Within PBEsol, SnGeSi₄O₁₂ [#5] (P = 2 GPa) is found to have a mean atomic volume of 12.8 Å3/atom. Within PBE, Ag6STeI2 [C2] is found to have a calculated minimum direct energy gap of 0.519 eV. Ga₃AlAs₃Sb [#8] was studied in MACE-MPA-0 (machine-learned potential) (remark: without LO-TO splitting), where its ω_max(Γ) equals 318 1/cm. Within LDA, indium(II) sulfide [#160] (remark: without LO-TO splitting) is found to have an ω_max(Γ) of 299 1/cm. When InS (Pnnm) is measured, the highest zone-centre phonon is 317.6 cm⁻¹ (single crystal, 300 K, Raman scattering). Within HSE06@PBE, Na₂Bi₂S₃Se [#44] is found to have a calculated minimum direct energy gap of 1.243 eV. Within PBEsol, Sr₂RuSnO₆ [#12] (uniaxial strain ε = +1% along [100]) is found to have an a-axis lattice constant of 9.820 angstrom, a lattice constant b of 5.593 angstrom, a c-axis length of 5.713 angstrom, a density of 6.407 g cm⁻³, an average nearest-neighbor distance of 2.096 angstrom and a shortest Sn–X distance (X in the first shell) of 2.063 angstrom. Within PBE, a nanosheet of ordered GeSe₀.₂₅S₁.₇₅ is found to have an average electron effective mass of 0.29 m0. Sn3CuO4 [P4mm] was studied in vdW-DF-cx, where its near-Fermi-level density of states (DOS, window half-width ≈ 0.2 eV) equals 0.216 states/eV per atom. Within PBE, Mg4SiGe [R-3m] (+1.6% biaxial strain in the (0001) plane) is found to have a wavenumber of the lowest-lying optical phonon at the Brillouin zone centre (negative if imaginary) of 92.81 1/cm. Within MACE-MPA-0 (machine-learned potential), AlGa₅N₆ [#8] is found to have a Debye temperature from elastic wave velocities of 628.5 K. ordered GaP₀.₂Sb₀.₈ [#123] (P = 6 GPa) was studied in r²SCAN, where its mean atomic volume equals 19.9 Å3/atom. FeMn₂Sn₂ [#62] was studied in PBE, where its magnetization M equals 1.43 μ_B/atom. Co₂PtPd [#99] (biaxially strained by -2.4% in the (110) plane) was studied in PBE, where its a-axis lattice constant equals 2.683 angstrom, its c-axis length equals 21.92 angstrom, its density equals 13.26 g cm⁻³, its average nearest-neighbor distance equals 2.596 angstrom, its shortest Pd–X distance (X in the first shell) equals 2.590 angstrom and its maximum first-shell Pd–neighbour separation r_max equals 2.683 angstrom. HfSiC₂ [#156] was studied in PBE, where its formation energy from the elements equals -0.11 eV per atom. Within HSE06@PBE, a sheet of HfSTe is found to have a calculated minimum direct energy gap of 1.365 eV. Zr₄GeSb₇ [#6] (biaxially strained by -1.6% in the (001) plane) was studied in PBEsol, where its mean atomic volume equals 22.3 Å3/atom.